DFT results

ThPtBiH [F-43m]; r2SCAN+rVV10; ρ 13.31 g cm⁻³; formation energy with respect to competing phases 190 meV per atom; E_coh per atom 5.01 eV/atom; density of states at the Fermi energy 0.05 per eV per atom
spinel Y₂CdSe₄; r2SCAN+rVV10; formation energy -1.8 eV/atom
Ni2CuBe2 [I4mm]; DFT (r2SCAN); formation energy -0.3 eV/atom
MnCd2P2 [C2/m]; hybrid DFT (HSE06); calculated min. direct gap 1.24 eV
RbFeSe2 [Immm]; hybrid DFT (HSE06); calculated band gap 1.9 eV
KH3TeO4 [P21]; a learned potential, on a structure that the potential relaxed and DFT didn't; volume after relaxation with a machine-learning interatomic potential instead of DFT 13.75 A^3/atom; MLFF formation energy E_form of the MLFF-optimised structure without DFT re-optimisation -1.296 eV/atom; ML-potential decomposition energy (negative if stable, structure relaxed by the potential and not by DFT) 37 meV per atom
TiPt3 [I4/mmm]; DFT (r2SCAN); mean atomic volume 15 A^3/atom; vs observed: TiPt3 (P-3m1): volume = 14.61 Å³/atom (diffraction)
monoclinic La₆B₂N₇ [C2/m, #12]; a learned potential, harmonic, on a structure that the potential relaxed and DFT didn't; MLIP-predicted lowest ω_opt(Γ) (< 0 if imaginary) 84 cm⁻¹; highest Γ-point phonon frequency without LO-TO splitting (machine-learning potential) 1068 cm⁻¹; minimum phonon frequency over cell-doubling q-points with a machine-learned interatomic potential (negative values denote imaginary frequencies) 50 cm⁻¹; frequency of the most unstable phonon mode with a machine-learned interatomic potential (negative, or 0 if all modes are stable) 0 cm⁻¹; highest phonon frequency from a machine-learned interatomic potential 1068 cm⁻¹; first moment of the normalised phonon DOS from a machine-learned potential 340 cm⁻¹
alpha-TiO [C2/m]; r2SCAN+rVV10; ρ 4.99 g cm⁻³; formation energy with respect to competing phases 64 meV per atom; E_coh per atom 6.69 eV/atom; density of states at the Fermi energy 0.14 per eV per atom; vs observed: density = 4.93 g/cm³ (α, monoclinic, theoretical density); TiO (phase not stated): cohesive energy = 6.4197 eV per atom (atomisation enthalpy at 298 K)
tetragonal Sr₂MgSi₂ [P4/mbm, #127]; DFT (r2SCAN); formation energy -0.4 eV/atom
tetragonal Hg₃Se [P4/mmm, #123]; DFT (r2SCAN); ρ 10.68 g cm⁻³; formation energy with respect to competing phases 120 meV per atom; E_coh per atom 0.99 eV/atom; density of states at the Fermi energy 0.35 per eV per atom
cubic Zr₃InB [Pm3̄m, #221]; DFT (r2SCAN); mean atomic volume 20 A^3/atom
tetragonal Ba₂Zn₃Bi₄ [P4mm, #99]; a learned potential, which relaxed it where DFT didn't; volume after relaxation with a machine-learning potential only 29.52 A^3/atom; formation energy from geometry optimization with a machine learning interatomic potential alone -0.514 eV/atom; energy relative to competing phases after MLIP-only relaxation 34 meV per atom
BaC2O2N2 [R-3]; r2SCAN+rVV10; formation energy with respect to competing phases -21 meV per atom
D03 Cu₃Sn; DFT (r2SCAN); net magnetic moment μ 0.0 μB/atom
rhombohedral RbGeCl₃ [R3m, #160]; r2SCAN+rVV10; net magnetic moment μ 0.0 μB/atom
trigonal Cu₂SeS [P3m1, #156]; DFT (PBEsol); ω_log 9.4 meV; λL (clean limit) 50 nm; intrinsic coherence length ξ0 253 nm; relative width of the superconducting gap distribution on the Fermi surface 43 %; λ⟨ω²⟩ 165 meV²
anatase-type SnO2 [I41/amd]; r2SCAN+rVV10; net magnetic moment μ 0.0 μB/atom
orthorhombic CeCo₂Be₂B₄ [Immm, #71]; DFT (PBE); net magnetic moment μ 0.0 μB/atom
trigonal Li₂IrGa₃ [P3̄m1, #164]; DFT (r2SCAN); calculated band gap 0.0 eV
PbFCl-type BiOBr; r2SCAN+rVV10; maximum eigenvalue of the hole effective-mass tensor 4.26 m0; splitting between the top two valence bands at the VBM 0.43 eV; closest approach in energy of the next band to the lowest conduction band in the vicinity of the CBM 0.44 eV; minimum splitting between the top two valence bands near the VBM 0.08 eV; average effective mass of the heavier carrier 1.18 m0; heavier-to-lighter carrier mean effective mass ratio 3.24
tetragonal KNbSiO₅ [P4₁, #76]; DFT (r2SCAN); net magnetic moment μ 0.0 μB/atom
cubic NaSrAu₄ [F4̄3m, #216]; isotropic Eliashberg theory in PBEsol; isotropic Migdal–Eliashberg critical temperature 0.0 K
CuCoO2 [P63/mmc]; DFT (r2SCAN); ρ 6.56 g cm⁻³; formation energy with respect to competing phases -60 meV per atom; E_coh per atom 4.69 eV/atom